Computed values

MACE-MPA-0 (machine-learned potential) run on GaBAsSb (R3m), +0.8% biaxial strain in the (0001) plane finished: cell volume per atom = 21.2 Å^3/atom
RPBE run on rhombohedral Ba2 H1 N1 (R3̄m, rhombohedral), +1% (0001) biaxial strain finished: computed direct gap E_g,dir = 1.632 eV
GGA-PBEsol run on B1 KF finished: cell volume per atom = 18.7 Å^3/atom [experiment: volume 19.11 Å³/atom (diffraction)]
GGA-PBE run on hexagonal C1 N2 Nb2 W1 (P6̄m2, hexagonal) finished: computed E_g = 0.00 eV
r²SCAN run on rock-salt ZrC (Fm-3m), +0.75% biaxial strain in the (001) plane finished: density of states within about 0.2 eV of the Fermi energy = 0.133 states/eV per atom, Drude plasma energy ħω_p averaged over directions = 3.180 eV, in-plane Drude plasma frequency = 3.184 eV, (ρλ)_avg over directions = 33.12 10⁻¹⁶ Ω m², basal-plane ρλ = 32.83 10⁻¹⁶ Ω m², c-axis resistivity scaling figure of merit (ρ_0λ) = 33.71 10⁻¹⁶ Ω m²
r²SCAN run on CaC₂-I (I4/mmm, tetragonal), uniaxially strained by +1.5% along [110] finished: lattice parameter a = 3.897 Å, cell parameter along the c axis = 6.400 Å, density ρ = 2.191 g/cm^3, average nearest-neighbor distance = 1.694 Å, shortest C–X distance (X in the first shell) = 1.254 Å, distance from C to its farthest first-shell neighbor = 1.254 Å [experiment: unstrained CaC2 (C11 tetragonal, I4/mmm): density 2.22 g/cm³; unstrained CaC2 (tetragonal, I4/mmm): a = 3.878, c = 6.383 Å]
DFT-LDA run on trigonal Ba1 P2 Pb2 (P3̄m1, trigonal) finished: formation enthalpy = -0.37 eV/atom
GGA-PBEsol run on rhombohedral Na1 O2 Ti1 (R3̄m, rhombohedral), lattice fixed to that of NaScO₂ finished: average nearest-neighbor distance = 2.193 Å, average Ti-site bond length (6 nearest neighbors) = 2.107 Å
GGA-PBEsol run on alpha-Ta₂C (P3̄m1, trigonal) finished: basal-plane resistivity due to electron-phonon scattering at 300 K = 15.97 uOhm cm, ρ_ph(300 K) along c = 12.96 uOhm cm, electron-phonon coupling strength λ = 0.180, electronic MFP λ_e (T = 300 K) = 17.77 nm [experiment: resistivity 49 μΩ cm (293 K)]
GGA-PBEsol run on HfTaN2 (P-3m1) finished: lattice parameter a = 2.980 Å, cell parameter along the c axis = 5.813 Å, density ρ = 14.39 g/cm^3, average nearest-neighbor distance = 2.235 Å
MACE-MPA-0 (machine-learned potential) run on cubic Ti1 W7 (Im3̄m, cubic) finished: formation enthalpy = -0.08 eV/atom
BLYP+SOC run on tetragonal Ag1 Ti1 (P4/nmm, tetragonal) finished: computed E_g = 0.00 eV
MACE-MPA-0 (machine-learned potential) run on orthorhombic Nb1 Re1 (Cmme, orthorhombic) finished: cell volume per atom = 16.3 Å^3/atom
DFT-LDA run on hexagonal As1 Sr1 (P6̄2m, hexagonal) finished: cell volume per atom = 28.9 Å^3/atom
GGA-PBEsol run on NaCl-type LaP finished: isotropic Poisson ratio (VRH) = 0.253, longitudinal acoustic velocity (polycrystalline average) = 5.128 km/s, polycrystalline shear wave velocity = 2.949 km/s, Debye temperature from elastic constants = 326.3 K
r²SCAN run on NiAs-type SnCu (P63/mmc) finished: formation enthalpy = 0.01 eV/atom